Simulation summary

BeTe (F-43m, no. 216) | PBEsol on HSE06 bands with spin–orbit coupling | directionally averaged electron mobility at 300 K: 377.4 cm²/(V s) | longitudinal electron mobility (parallel to stress, 300 K): 377.4 cm²/(V s) | μn (⊥ stress, avg., 300 K): 377.4 cm²/(V s) | isotropically averaged hole mobility (T = 300 K): 508.8 cm²/(V s) | hole mobility parallel to the applied stress at 300 K: 508.8 cm²/(V s) | average μh normal to the stress axis at 300 K: 508.8 cm²/(V s); vs observed: hole mobility = 20 cm²/(V s) (zincblende, 298 K)
Cs2F6NaZn (Fm-3m, no. 225), pressurized to 16 GPa | r2SCAN | min. optical phonon freq. at Γ (imag. as negative): 92.94 cm-1
CaMoN2 (P63/mmc, no. 194) | r2SCAN (remark: without LO-TO splitting) | highest optical phonon frequency at Γ: 775 cm-1
double perovskite Ba2O6SbSc | r2SCAN | volumetric mass density: 6.424 g/cc | mean nearest-neighbour distance: 2.191 Å | lattice parameter a: 8.221 Å | mean distance d_avg of the 6 nearest atoms from the Sc site: 2.113 Å; vs observed: a = 8.2 Å (powder X-ray diffraction); Ba2O6SbSc (tetragonal): density = 6.54 g/cm³
Be2P3SbSi2 (C2, no. 5) | N12 | direction-averaged hole mass mh (harmonic mean): 0.290 m₀ | modulus of rigidity (Hill average): 68.34 GPa | E_Hill: 165.7 GPa | Poisson's ratio from the Hill-averaged bulk and shear moduli: 0.212 | longitudinal sound velocity vl (polycrystalline): 7.410 km/s
BaF6Ni (R-3m, no. 166), under uniaxial strain of +2% in the [1-100] direction, other dimensions fixed | r2SCAN (remark: without LO-TO splitting) | highest optical phonon frequency at Γ: 629 cm-1
F5V (P4/n, no. 85) | rVV10 (remark: doubtful: two programs disagree under rVV10) | min. optical phonon freq. at Γ (imag. as negative): 52.28 cm-1
Bi2Se6Sn3 (P-31m, no. 162) | HSE06 | DOS within ~0.4 eV of EF: 0.075 states/eV per atom | maximum zone-centre phonon frequency ω_max of the modelled cell: 155.5 cm-1